First-principles data

Crystal, Symmetry, Case, Method, Remark, Calculated band gap [eV], experiment
Ni2InSb, P21, at 8 GPa, DFT-LDA, -, 0.00, -
In3Ga3As4Sb2, P3m1, -, hybrid DFT (HSE06), "doubtful: the step to a band edge, which was taken from another method's bands, may not hold here", 0.00, -
GeSe, -, sheet, HSE06@PBE, -, 1.25, -
SnPtS2Se2, P3m1, +1.12% shear strain between [11-20] and [0001], hybrid DFT (HSE06), -, 0.46, -
GeSc4Te7, P-3m1, -, HSEsol, -, 1.08, -
SiC, P3m1, biaxially strained by +0.75% in the (0001) plane, PBE0@PBE, -, 3.29, "unstrained SiC (α, P63mc): band gap 3.02 eV (indirect)"
PbCaTi2O6, I-42m, -, DFT (r2SCAN), -, 2.18, -
Cu2FeSnS4, Fmm2, under uniaxial strain of +0.5% in the [100] direction, DFT (PBEsol), -, 0.00, "unstrained Cu2FeSnS4 (I-42m): optical gap 1.32 eV (at an unstated temperature, from a Tauc plot of absorbance, the lower of two powders, the other giving 1.39 eV)"
LaLuAl2O6, I-42m, under uniaxial strain of +2.4% in the [001] direction, HSE06@PBE, -, 5.40, -
CaCdBr4, P2/m, -, PBE+D3(BJ), -, 3.02, -
CuAu-ordered Ga2AsSb, P-4m2, -, hybrid DFT (HSE06), -, 0.67, "GaAs0.5Sb0.5 (alloy, F-43m): band gap 0.81 eV"
ZrWTi2C4, R-3m, biaxially strained by +3% in the (0001) plane, DFT (PBEsol), -, 0.00, -